{"formula": "trigonal Tl₂Ga₂S₃Te", "sg": "P3m1", "case": "at 1.5 GPa", "xc": "HISS", "computed lowest direct bandgap [eV]": 0.931}
{"formula": "Pd2CuSn", "sg": "P4/mmm", "xc": "GGA-PBEsol", "E_f [eV atom⁻¹]": -0.40}
{"formula": "tetragonal LaEr₂Al", "sg": "P4/mmm", "xc": "r2SCAN meta-GGA", "Fermi velocity averaged over the Fermi surface [10⁵ m/s]": 1.718, "spin polarization around the Fermi energy [%]": -51.90, "largest local magnetic moment (spin contribution) [μB]": 2.850}
{"formula": "monoclinic ScInAl₂N₄", "sg": "C2/m", "case": "+2% biaxial strain in the (001) plane", "xc": "TASK", "computed lowest direct bandgap [eV]": 2.776}
{"formula": "CoNi8", "sg": "I4/mmm", "xc": "GGA-PBEsol", "average DOS within approximately ±0.2 eV of the Fermi level [states/eV per atom]": 1.360, "spin polarization around the Fermi energy [%]": -75.64, "G_VRH [GPa]": 114.4, "Young's modulus E in the Hill approximation [GPa]": 295.1, "c11 [GPa]": 414.5, "c12 [GPa]": 98.75}
{"formula": "BaMgAlSn2", "sg": "I-4m2", "xc": "r2SCAN meta-GGA", "crystallographic density D_x [g/cc]": 4.968, "mean nearest-neighbor separation [Å]": 3.033, "length of lattice vector a [Å]": 4.686, "lattice parameter c [Å]": 12.97, "Al-site bond length averaged over the 4 nearest neighbours [Å]": 2.874}
{"formula": "monoclinic ZrTiSe₄", "sg": "P2/m", "case": "+3% biaxial strain in the (100) plane", "xc": "vdW-DF2", "cell volume per atom [A^3/atom]": 27.9, "experiment": "unstrained ZrTiSe4 (P2/m): volume 23.13 Å³/atom (diffraction)"}
{"formula": "hexagonal Ta₄GaZnC₂", "sg": "P-6m2", "xc": "WC", "remark": "doubtful: it includes the strain energy of another functional's geometry", "E_f [eV atom⁻¹]": -0.51}
{"formula": "rhombohedral Hg₇SeTe₆", "sg": "R3m", "xc": "r2SCAN meta-GGA", "cell volume per atom [A^3/atom]": 34.6}
{"formula": "tetragonal Y₆InAgZn₄", "sg": "I4/mmm", "xc": "WC", "remark": "doubtful: it includes the strain energy of another functional's geometry", "mixing enthalpy with respect to P4/mmm Y₃AgZn₂ and P4/mmm Y₃InZn₂ [meV atom⁻¹]": 8.670}
{"formula": "Ti4NiAg", "sg": "Cmmm", "xc": "r2SCAN meta-GGA", "lowest ω_opt(Γ) (< 0 if imaginary) [1/cm]": -78.12}
{"formula": "hexagonal Ti₄SiC₂S", "sg": "P-6m2", "xc": "r2SCAN meta-GGA", "cell volume per atom [A^3/atom]": 12.7}
{"formula": "Cd3S2Se", "sg": "Imm2", "xc": "r2SCAN meta-GGA", "lowest ω_opt(Γ) (< 0 if imaginary) [1/cm]": 45.31, "isotropic average of the lattice thermal conductivity tensor at 300 K [W/m·K]": 9.279, "κ_l,avg (300 K, no isotope scattering) [W/m·K]": 9.563}
{"formula": "Ti2PtAgAl2", "sg": "P-6m2", "xc": "EAM (force field)", "remark": "without LO-TO splitting", "ω_max(Γ) [1/cm]": 289}
{"formula": "hexagonal Ca₃BAsO₃", "sg": "P6₃/mmc", "xc": "r2SCAN meta-GGA", "E_f [eV atom⁻¹]": -2.65}
{"formula": "monoclinic Cs₂BaCd₂O₄", "sg": "C2/m", "xc": "HSE06 hybrid DFT", "remark": "without LO-TO splitting", "ω_max(Γ) [1/cm]": 471}
{"formula": "rhombohedral AlGeSb", "sg": "R-3m", "xc": "PET-OMAD-S (machine-learned potential)", "c44 [GPa]": 22.82, "ν (Hill average)": 0.288, "Vickers hardness predicted by an empirical model [GPa]": 3.728, "longitudinal sound velocity v_l (polycrystalline) [km s⁻¹]": 4.323, "transverse sound velocity v_t of the polycrystalline aggregate [km s⁻¹]": 2.358, "Debye temperature from elastic constants [K]": 259.1}
{"formula": "Ti6InBi", "sg": "P-6m2", "xc": "GGA-PBEsol", "lowest ω_opt(Γ) (< 0 if imaginary) [1/cm]": 68.61}
{"formula": "monoclinic ZrSe₃", "sg": "P2₁/m", "case": "-2% uniaxial strain along [010]", "xc": "r2SCAN+D3(BJ)", "lowest ω_opt(Γ) (< 0 if imaginary) [1/cm]": 49.79}
{"formula": "tetragonal CuPS₃", "sg": "P4₂/mnm", "xc": "PBEsol+U", "computed lowest direct bandgap [eV]": 1.563, "experiment": "band gap 2.2 eV (298 K, UV-vis diffuse reflectance)"}
{"formula": "hexagonal InSn", "sg": "P6₃/mmc", "xc": "MACE-MPA-0 (machine-learned potential)", "remark": "doubtful: it relaxed to a cell whose proportions differ from the given one's by over 8%", "E_f [eV atom⁻¹]": 0.10}
{"formula": "tetragonal Cs₂ZnCl₄", "sg": "I4/mmm", "xc": "PBEsol+D3(BJ)", "Debye temperature from elastic constants [K]": 143.9}
{"formula": "cubic Zn₄S₃O", "sg": "P-43m", "xc": "PET-OMAD-S (machine-learned potential)", "isotropic average of the lattice thermal conductivity tensor at 300 K [W/m·K]": 22.97, "κ_l,avg (300 K, no isotope scattering) [W/m·K]": 24.25}
{"formula": "tetragonal Mg₂TeH₂", "sg": "I4/mmm", "xc": "GGA-PBEsol", "cell volume per atom [A^3/atom]": 14.4}
{"formula": "IrCuGa4", "sg": "I422", "xc": "DFT-LDA", "remark": "doubtful: it includes the strain energy of another functional's geometry", "E_f [eV atom⁻¹]": -0.24}
{"formula": "Ag", "sg": "Fm-3m", "case": "+2% uniaxial strain along [110]", "xc": "r2SCAN meta-GGA", "cell volume per atom [A^3/atom]": 17.4, "experiment": "unstrained Ag (Fm-3m): volume 16.87 Å³/atom (diffraction)"}
{"formula": "double perovskite MgLa₂GeO₆", "case": "at 20 GPa", "xc": "r2SCAN meta-GGA", "remark": "without LO-TO splitting", "ω_max(Γ) [1/cm]": 839}
{"formula": "orthorhombic ZrTiSi₂", "sg": "Pmn2₁", "xc": "PET-MAD-S 1.6 (machine-learned potential)", "E_f [eV atom⁻¹]": -0.88}
{"formula": "Hf2Pt3Al", "sg": "R-3m", "xc": "GGA-PBEsol", "remark": "without LO-TO splitting", "ω_max(Γ) [1/cm]": 397}
{"formula": "tetragonal K₂CdTiO₄", "sg": "I-4", "xc": "r2SCAN+D3(BJ)-ATM", "remark": "without LO-TO splitting", "ω_max(Γ) [1/cm]": 761}
{"formula": "PdPt7Si4", "sg": "I-42m", "xc": "HSE06 hybrid DFT", "average DOS within approximately ±0.4 eV of the Fermi level [states/eV per atom]": 0.211}
{"formula": "monoclinic SrCaY₂Au₄Zn₄", "sg": "C2/m", "case": "-1.2% biaxial strain in the (001) plane", "xc": "GGA-PBEsol", "remark": "doubtful: the average over energy may be far from the value at the Fermi level itself, and can even change the other way", "average DOS within approximately ±0.4 eV of the Fermi level [states/eV per atom]": 0.618}